Simulation summary

CHGNet 0.3.0+D3(BJ) (machine-learned potential) run on Ag₅BrI₄ in I4/mmm, tetragonal finished: atomic volume = 26.8 A^3/atom
SCAN+rVV10 run on In4PAs3 in Amm2 finished: atomic volume = 27.3 A^3/atom
GGA-PBEsol run on scandium indium nitride ScInN₂ in R3m, rhombohedral, [0001] axis strained uniaxially by -0.75% finished: atomic volume = 14.7 A^3/atom
PBE0 run on Al2CrN3 in C2/m finished: atomic volume = 8.5 A^3/atom
optPBE-vdW run on SnHgZn3S3Te2 in Cm finished: atomic volume = 27.2 A^3/atom
r2SCAN+D4 run on potassium indium bromide K₂InBr₅ in C2, monoclinic finished: atomic volume = 39.1 A^3/atom
HSE run on nickel carbide Ni₂C in Pnnm, orthorhombic finished: atomic volume = 9.3 A^3/atom
r²SCAN run on MnRh₂In intermetallic in R3̄m, rhombohedral finished: atomic volume = 15.3 A^3/atom
DFT-LDA run on rock-salt CaO in Fm-3m, -1.6% biaxial strain in the (111) plane finished: atomic volume = 12.8 A^3/atom [measured: unstrained CaO (Fm-3m): volume = 13.92 Å³/atom (298 K, diffraction)]
r²SCAN run on BaRhO2 in Cmcm finished: atomic volume = 16.9 A^3/atom
GGA-PBEsol run on TaTiZnGa intermetallic in I4̄m2, tetragonal finished: atomic volume = 15.3 A^3/atom
GGA-PBEsol run on MgCdSn₂Bi₄ intermetallic in I4̄, tetragonal finished: atomic volume = 37.4 A^3/atom